First-principles data

crystal; symmetry; case; theory; result; measured
AgHg2GaTe4; I-42m; +1.2% biaxial strain in the (001) plane; DFT-PBEsol; volume 32.3 Å³ per atom; -
wurtzite-stannite CZSiS; -; -; SevenNet-l3i5 (machine-learned potential); volume 18.3 Å³ per atom; volume 18.26 Å³/atom (296 K, diffraction)
HfVBr₆; P3̄1m, #162; -; DFT (LDA); largest spin moment on one atom 2.281 μB; -
PtGeSe; Pca2₁, #29; -; CAM-B3LYP; calculated smallest direct gap 3.796 eV; -
BaCuAs2; Cmcm; -; PET-MAD-S 1.6 (machine-learned potential); volume 22.7 Å³ per atom; -
vacancy-ordered double perovskite cesium titanium(IV) chloride; -; -; DFT-PBEsol; volume 29.3 Å³ per atom; volume 29.64 Å³/atom (diffraction)
CaScAu₂Ga₂; P3̄m1, #164; under an applied pressure of 4 GPa; r2SCAN+SOC; volume 19.1 Å³ per atom; -
CsRbS; P4₂/mmc, #131; -; DFT (LDA); energy of formation -1.15 eV per atom; -